Computed values

| Crystal | Space group | Case | Method | Remark | Result | experiment |
|---|---|---|---|---|---|---|
| CaAu2AgZn2 | P-3m1 | Li substituting for Zn, 1 in 12 | DFT (PBEsol) | - | energy of substitution -0.19 eV | - |
| rhombohedral BaAl | R-3m | Si on the Al site (Si_{Al}), on 1 of 14 sublattice sites | vdW-DF3-opt1 | doubtful: it includes the strain energy of another functional's geometry | energy of substitution -0.63 eV | - |
| trigonal RbMgIrCl6(11-20) slab | P312 | 9.4 Å thick film | DFT (r2SCAN) | - | theoretical lowest direct bandgap 1.244 eV | - |
| monoclinic WPd2Au2 | Cm | - | DFT (r2SCAN) | - | reflectivity at 589 nm 58.38 %; refractive index at a wavelength of 589 nm 4.744; optical constant k at λ = 589 nm 3.549; refractive index at a wavelength of 193 nm 1.306; optical constant k at λ = 193 nm 1.874 | - |
| antiperovskite Cr3GaN | - | P on the N site (P_{N}), on 1 of 8 sublattice sites | PBEsol+DMFT | - | maximum dynamically screened moment of a d shell in the paramagnetic state 0.909 Bohr magnetons; largest instantaneous d-electron local moment 2.240 Bohr magnetons | - |
| monoclinic ordered PtSe1.5Te0.5 | P21/m | free-standing 2D crystal, 2 layers thick | rVV10 | - | density of states within about 0.2 eV of the Fermi energy 0.293 states/eV per atom | - |
| orthorhombic Rb2NiS2 | Immm | As on the S site (As_{S}), doped with 6.25% arsenic | DFT (PBEsol) | - | total spin magnetic moment of the cell 1 Bohr magnetons; largest on-site spin moment 0.248 Bohr magnetons | - |
| rhombohedral Bi2AsTe(10-10) slab | R-3m | 5.2 Å thick film | DFT (LDA) | doubtful | density of states within about 0.2 eV of the Fermi energy 0.291 states/eV per atom | - |
| BaPdAgZn | - | (11-20) film, about 9 Å thick, with Mg for the outermost Ag | DFT (r2SCAN) | - | theoretical VBM–CBM gap 0.00 eV | - |
| tetragonal Y2Sc2Cu4O4Te3Se | I4mm | - | DFT (r2SCAN) | - | mean atomic volume 17.3 Å^3/atom | - |
| Nb2WCrC2 | P4mm | neutral W vacancy, 24-atom cell, from the pure elements | DFT (LDA) | doubtful: it includes the strain energy of another functional's geometry | E_form 3.49 eV | - |
| cubic SnS2 (tin disulfide) | Fd-3m | Mo on the Sn site (Mo_{Sn}), on 1 of 16 sublattice sites | mBJ | - | theoretical largest spacing between adjacent energy levels near the Fermi level 0.757 eV; theoretical HOMO-LUMO gap 0.757 eV | undoped SnS2 (berndtite, P-3m1): band gap = 2.1 eV |
| orthorhombic BeZnS2(110) slab | Pmn21 | 9.7 Å thick film | DFT (PBEsol) | - | surface energy σ 1.16 J/m^2 | - |
| Pd7InSb2As2 | C2/m | - | PET-OMAD-S (machine-learned potential) | - | softest optical mode frequency at q = 0 (negative if unstable) 29.24 cm-1 | - |
| orthorhombic ZrNiInSe3 | Cmcm | neutral Zr-site vacancy (V_{Zr}), supercell size: 36 atoms | optB88-vdW | - | density of states within about 0.4 eV of the Fermi energy 0.631 states/eV per atom | - |
| orthorhombic Sr2CuO3 (distrontium cuprate) | Immm | Al on the Cu site (Al_{Cu}), on 1 of 5 sublattice sites | DFT (r2SCAN) | - | energy of substitution -3.49 eV | - |
| C54 RuAl2(100) slab | - | 8.2 Å thick film | HLE16 | - | WF 5.24 eV | - |
| CaZnSn | - | (001) film, about 8 Å thick (on the ordered crystal's own axes), with Cd for the outermost Ca | DFT (PBEsol) | - | average nearest-neighbor distance ⟨dNN⟩ 2.729 angstrom; separation of the outermost nuclei along the surface normal 5.948 angstrom; first-neighbor distance from a substitutional site to the film's host atoms 2.729 angstrom | - |
| tetragonal MgSeO4 (magnesium selenate) | I-4 | (100) facet, 10.8 Å thick film | hybrid DFT (HSE06) | - | theoretical lowest direct bandgap 5.427 eV | - |
| Nb2CoAl3 | - | (10-10)-cut slab, thickness ≈ 13 Å, indices referred to the ordered cell, Ru substituted for the outermost Al | optB88-vdW | - | WF 4.59 eV | - |
| rhombohedral KLi2As(11-20) slab | R-3m | 11.0 Å thick film | PET-OMat-S (machine-learned potential) | - | surface energy σ 0.59 J/m^2 | - |
| monoclinic CaMnIrO4 | P2/m | - | r²SCAN+SOC | - | magnetic moment 0.57 Bohr magnetons per atom | - |
| β-lithium orthotantalate | C2/c | Sn on the Ta site (Sn_{Ta}), on 1 of 4 sublattice sites | hybrid DFT (HSE06) | - | theoretical largest spacing between adjacent energy levels near the Fermi level 4.685 eV; theoretical HOMO-LUMO gap 0.633 eV; total spin magnetic moment of the cell 1 Bohr magnetons; largest on-site spin moment 0.473 Bohr magnetons | undoped Li3TaO4 (C2/c): smallest direct gap = 4.85 eV (diffuse reflectance) |
| As2Se3 | C2/m | Pd substituting for As (6-fold site), 1 in 12 | optB88-vdW | doubtful: it includes the strain energy of another functional's geometry | energy of substitution 0.03 eV | - |
| tetragonal Rh6Mg4InGa | I4/mmm | - | DFT (PBEsol) | - | mean atomic volume 14.7 Å^3/atom | - |
| tetragonal In4SbSe3 | I4/mmm | - | HISS | - | density of states within about 0.4 eV of the Fermi energy 0.287 states/eV per atom | - |
| orthorhombic Zr2Ru3PdSi3 | Amm2 | - | HSE12s | - | density of states within about 0.4 eV of the Fermi energy 0.432 states/eV per atom | - |
| Ti4In3 | - | (0001)-cut slab, ~12 Å thick ({0001} of the parent hexagonal lattice), outermost In replaced by Zn | hybrid DFT (HSE06) | - | WF 4.01 eV | - |
| RbInMo2O8 | P-3m1 | F substituting for O (1-fold site), 1 in 24 | hybrid DFT (HSE06) | doubtful: differences from other cells or methods may come from unequal k-meshes, smearings or other settings | largest on-site spin moment 0.458 Bohr magnetons | - |
| orthorhombic Sr2CuF6 | Cmce | neutral Cu-site vacancy (V_{Cu}), 36-atom host supercell, chemical potentials taken from the elemental phases | SevenNet-0 (machine-learned potential) | - | E_form 3.72 eV | - |
| tetragonal InSb2O4Br | P4/mmm | - | hybrid DFT (HSE06) | - | theoretical largest spacing between adjacent energy levels near the Fermi level 1.781 eV; theoretical HOMO-LUMO gap 1.781 eV | - |
| rutile-type ruthenium dioxide | - | Cd on the Ru site (Cd_{Ru}), doped with 6.25% cadmium | DFT (r2SCAN) | - | a-axis length 4.515 angstrom; lattice parameter c 3.112 angstrom; mean dopant-site bond length (CN = 6) 2.173 angstrom; relative variation of the volume per atom 1.719 % | - |